Simulation summary

crystal  symmetry  case  theory  remark  result  experimental value
ordered KCl<sub>0.75</sub>Br<sub>0.25</sub>  R-3m  +1% biaxial strain in the (0001) plane  HSE06  -  calculated bandgap 5.92 eV  -
iron monosilicide  Fm-3m  -  PBE  not the ground state  DOS near E<sub>F</sub> (about ±0.2 eV) 1.414 states/eV per atom; mean Fermi velocity ⟨v<sub>F</sub>⟩ 2.600 10⁵ m/s; spin polarization near the Fermi level -62.65 %; highest spin magnetic moment among all atomic sites 1.282 μB  -
Sn<sub>5</sub>Si<sub>7</sub>  Cm  +1% biaxial strain in the (001) plane  PBEsol  -  DOS near E<sub>F</sub> (about ±0.4 eV) 0.097 states/eV per atom; E(ε) − E(0) 2.128 meV/atom; mean in-plane stress (negative in compression) 1.327 GPa  -
zinc silicon nitride  R3m  -  PBE+D3  -  electron effective mass 0.23 m0  -
Li<sub>2</sub>CdSiSe<sub>4</sub>  I-4  -1.2% biaxial strain in the (001) plane  PBEsol  doubtful  orientationally averaged effective hole mass (harmonic average) 1.115 m0  -
anti-Ruddlesden-Popper Ca<sub>4</sub>Sb<sub>2</sub>O  I4/mmm  -3% biaxial strain in the (001) plane  r2SCAN  -  E(ε) − E(0) 19.52 meV/atom; mean in-plane stress (negative in compression) -4.243 GPa  -
Heusler Co<sub>2</sub>MnGa  Fm-3m  -  LDA  -  DOS near E<sub>F</sub> (about ±0.2 eV) 0.591 states/eV per atom; mean Fermi velocity ⟨v<sub>F</sub>⟩ 1.980 10⁵ m/s; spin polarization near the Fermi level 63.33 %; highest spin magnetic moment among all atomic sites 2.926 μB  ordered moment = 3 μB (L21, for Mn)
ordered ZnSi<sub>0.5</sub>Ge<sub>0.5</sub>N<sub>2</sub>  Pc  +2% biaxial strain in the (001) plane  PBEsol  -  a 5.212 Å; b-axis lattice constant 5.449 Å; c 8.122 Å; density ρ 5.387 g/cm3; ⟨d<sub>NN</sub>⟩ 1.843 Å; shortest center-to-vertex distance in the Zn coordination polyhedron 2.023 Å  -
Co3Pt2Cu3  P-4m2  -  EAM (force field)  -  atomic volume 11.8 Å³/atom  -
SrPbHfTiO6  Pmm2  -2.4% uniaxial strain along [100]  r2SCAN  -  calculated minimum direct band gap 3.304 eV  -
Al6PAs4Sb  R3  -  HSE06  -  calculated bandgap 2.23 eV  -
Al4Se3S  P3m1  -  HSE06  -  calculated bandgap 1.92 eV  -
B4P2AsSb  Pmm2  +1% uniaxial strain along [001]  r2SCAN  -  lowest zone-center optical phonon frequency (negative if imaginary) 140.9 cm⁻¹  -
LiBeSb  P6<sub>3</sub>mc  -  PET-OMAD-S (machine-learned potential)  -  heat of formation -0.28 eV/atom  -
Ga7P6As  Imm2  +2% uniaxial strain along [100]  PBE  -  a 3.997 Å; b-axis lattice constant 27.41 Å; c 5.488 Å; density ρ 4.137 g/cm3; ⟨d<sub>NN</sub>⟩ 2.391 Å; shortest center-to-vertex distance in the Ga coordination polyhedron 2.379 Å  -
SnZrO<sub>3</sub>  R3m  -1% biaxial strain in the (0001) plane  PBE+D3(BJ)-ATM  -  calculated bandgap 2.79 eV  -
CsInSe<sub>3</sub>  P2<sub>1</sub>/c  -  WC  -  calculated minimum direct band gap 1.358 eV  -
MoCrC<sub>2</sub>  P6<sub>3</sub>/mmc  -  LAK  doubtful: the average over energy may be far from the value at the Fermi level itself, and can even change the other way  DOS near E<sub>F</sub> (about ±0.2 eV) 0.291 states/eV per atom  -
KLaZr<sub>2</sub>O<sub>6</sub>  Fm-3m  -  HSE06@PBE  -  calculated minimum direct band gap 4.672 eV  -
8H-silicon carbide  -  -0.5% uniaxial strain along [1-100]  GFN1-xTB (tight binding)  -  atomic volume 11.3 Å³/atom  unstrained SiC (8-layer polytype, P63mc): volume = 10.34 Å³/atom (diffraction)
R-niobium(V) oxide  C2/m  +1% uniaxial strain along [010]  HSE06@PBE  -  calculated bandgap 4.04 eV  Nb2O5 (phase not stated): band gap = 3.4 eV (n-type)
B20 manganese monosilicide  P2<sub>1</sub>3  -2.4% uniaxial strain along [110]  LDA  -  DOS near E<sub>F</sub> (about ±0.2 eV) 0.663 states/eV per atom; spin polarization near the Fermi level -40.26 %; highest spin magnetic moment among all atomic sites 1.078 μB  unstrained MnSi (cubic B20, P213): ordered moment = 0.4 μB (for Mn, helimagnetic ordered state)
ordered Hf<sub>0.25</sub>Ti<sub>0.25</sub>Zr<sub>0.5</sub>O<sub>2</sub>  I-42m  +1.5% biaxial strain in the (110) plane  PET-OMat-S (machine-learned potential)  -  E(ε) − E(0) 2.113 meV/atom; mean in-plane stress (negative in compression) 1.963 GPa  -
ordered W<sub>0.75</sub>Mo<sub>0.25</sub>S<sub>0.75</sub>Se<sub>1.25</sub>  Cm  +0.8% biaxial strain in the (100) plane  GFN1-xTB (tight binding)  -  calculated bandgap 1.32 eV  -
Ti<sub>3</sub>Mo<sub>2</sub>Cu<sub>5</sub>  P3m1  -  EAM (force field)  -  atomic volume 15.1 Å³/atom  -
NbTi3O8  Pmm2  +1.2% biaxial strain in the (010) plane  PBE  doubtful  DOS near E<sub>F</sub> (about ±0.4 eV) 0.337 states/eV per atom  -
MnFeNi<sub>2</sub>  Pmmm  +1% biaxial strain in the (001) plane  PBEsol  -  atomic volume 11.1 Å³/atom  -
Ba<sub>2</sub>ZrRuO<sub>6</sub>  P4/mmm  -  PBE  doubtful  highest spin magnetic moment among all atomic sites 1.457 μB  -
InBNAs  P3m1  at 1 GPa  rev-vdW-DF2  -  calculated bandgap 0.00 eV  -
SnSSe  P-3m1  -2.4% biaxial strain in the (0001) plane  PBE+D3(BJ)  -  lowest zone-center optical phonon frequency (negative if imaginary) 26.36 cm⁻¹  -
MgGeO<sub>2</sub>  Cmc2<sub>1</sub>  +1.5% uniaxial strain along [010]  PBE0@PBE  -  calculated bandgap 3.47 eV  -
Heusler LuCu<sub>2</sub>In  Fm-3m  -  PBE+SOC  -  DOS near E<sub>F</sub> (about ±0.2 eV) 0.332 states/eV per atom; mean Fermi velocity ⟨v<sub>F</sub>⟩ 7.098 10⁵ m/s  -